Calculated properties

| Crystal | Symmetry | System | Method | Result | measured |
|---|---|---|---|---|---|
| Ba4Mg(CN2)4F2 | I-4, #82 | - | DFT (r2SCAN) | ρ 3.79 g/cm3; decomposition energy ΔEd (compound minus competing phases) 108 meV atom⁻¹; cohesive energy per atom 5.56 eV atom⁻¹ | - |
| Mn2RhPb | I-4m2, #119 | - | DFT (PBEsol) | ΔEf 0.21 eV atom⁻¹ | - |
| Y2O2(O2) | C2/m | (11-1) surface | DFT (r2SCAN) | surface formation energy 0.99 J m-2 | - |
| LaMnSi | P4/nmm, #129 | - | DFT (PBEsol) | maximum on-site magnetic moment 1.75 μB; μ0M 0.35 T; magnitude of the spin polarisation P at the Fermi energy 71 %; energy of the lowest non-ferromagnetic order relative to the ferromagnetic state 11 meV per magnetic atom | ordered moment = 3.27 μB (powder, for Mn, 1.4 K, neutron diffraction), saturation moment per atom = 0.08 μB (PbFCl type) |